DFT results

Q: What does Boltzmann equation in r²SCAN give for Cs2GeSi (I-4c2) (temperature: 300)?
A: The average lattice thermal conductivity at room temperature (r2SCAN) is 0.31 W m⁻¹ K⁻¹, the r2SCAN BTE phonon thermal conductivity κ_ph in the direction of poorest heat conduction at room temperature is 0.28 W m⁻¹ K⁻¹, the r2SCAN Boltzmann-transport lattice thermal conductivity anisotropy (highest/lowest direction) at room temperature is 1.15, the average frequency-normalised phonon linewidth at room temperature (Boltzmann transport, r2SCAN) is 6.30 % and the ratio of coherence conductivity κ_c to total lattice thermal conductivity κ_L at room temperature (BTE with the r2SCAN functional) is 39.00 %.

Task: estimate the HSE06+D3 result for ordered In0.75Ga0.25Sb (I-42m).
Answer: E_form -0.13 eV atom⁻¹

Task: estimate the r2SCAN meta-GGA result for MgZnAsI (R-3m).
Answer: bulk modulus 23 GPa

Q: What does Meep, on r²SCAN with the gap of HSE06 give for MgTaVCoIr2Sb3 (Cc)?
A: The wire-grid polarizer extinction ratio at 365 nm is 55.8 dB and the transmission of the wire grid at 365 nm is 56 %.

Task: estimate the r2SCAN meta-GGA result for a (10-11)-oriented ordered Ga0.4Al0.6 surface (R-3m).
Answer: E_vac − E_F 4.09 eV

Q: What does r²SCAN+rVV10 give for Sr3LaP3 (R3c)?
A: The theoretical minimum direct energy gap is 1.55 eV.

Q: What does strained cells' levels (r²SCAN, without spin-orbit coupling) give for Cs4CdGa12Sb6P4 (Cm)?
A: The conduction-band deformation potential is 2.8 eV.

Task: estimate the optB86b-vdW result for Ca2N (R-3m).
Answer: volume per atom 23.2 Å3/atom
Measurements on Ca2N (R-3m) find a volume of 24.02 Å³/atom (298 K, diffraction).

Q: What does r²SCAN+rVV10 give for Sn4SiTe5 (R3m)?
A: The crystallographic density D_x is 6.22 g/cc, the energy relative to competing phases is 85 meV per atom and the cohesive energy per atom is 3.28 eV atom⁻¹.

Q: What does r²SCAN's bands fitted to HSE06's (with spin-orbit coupling) give for 2H-indium(II) selenide (P63/mmc)?
A: The HSE06 band gap of the underlying bands, including spin–orbit coupling is 1.19 eV.

Q: What does DFT (PBEsol) give for CuPdTe2 (P-3m1)?
A: The net spin moment is 0.00 μB/atom.

Q: What does r2SCAN meta-GGA give for Ba3Al4O9 (P-1)?
A: The volume per atom is 15.9 Å3/atom.

Task: estimate the anisotropic Eliashberg theory in r²SCAN result for Mo3Al2Ge4 (C222).
Answer: superconducting transition temperature from anisotropic Eliashberg theory with the r2SCAN functional 0.7 K

Task: estimate the r²SCAN+rVV10 result for beryllium imide (BeNH) (P4/nmm).
Answer: bulk modulus 58 GPa

Q: What does r2SCAN meta-GGA give for MgAl4SiP6 (P21)?
A: The net spin moment is 0.00 μB/atom.

Task: estimate the r2SCAN meta-GGA result for CrNiAs2 (P-3m1).
Answer: net spin moment 0.00 μB/atom

Task: estimate the strained cells' stresses (r²SCAN+rVV10) result for BaSn3S4 (Pm).
Answer: longitudinal modulus used as AMSET input 70 GPa

Task: estimate the HSE06 hybrid DFT result for PtGa2V2Te7 (R3m).
Answer: theoretical minimum direct energy gap 0.94 eV

Q: What does r2SCAN meta-GGA give for Ag4CdSi2Te7 (C2)?
A: The crystallographic density D_x is 5.71 g/cc, the energy relative to competing phases is 5 meV per atom and the cohesive energy per atom is 2.87 eV atom⁻¹.

Task: estimate the r²SCAN, for the best-conducting or the mean polarisation result for BaNiH3 (Pm-3m).
Answer: lowest plasmon resonance energy (max-conductivity or avg. polarization) 1.57 eV

Task: estimate the r²SCAN+rVV10 result for digold sulfide (Au2S) (Pn-3m).
Answer: shear elastic modulus 3 GPa and Young modulus 9 GPa

Task: estimate the r²SCAN+U result for V2O3F (Cmcm).
Answer: shear elastic modulus 74 GPa and Young modulus 190 GPa

Q: What does HSE06 hybrid DFT give for AgBe2AlO4 (R-3m)?
A: The theoretical E_g is 3.43 eV.

Q: What does r2SCAN meta-GGA give for NdHf3F15 (R3m)?
A: The volume per atom is 13.9 Å3/atom.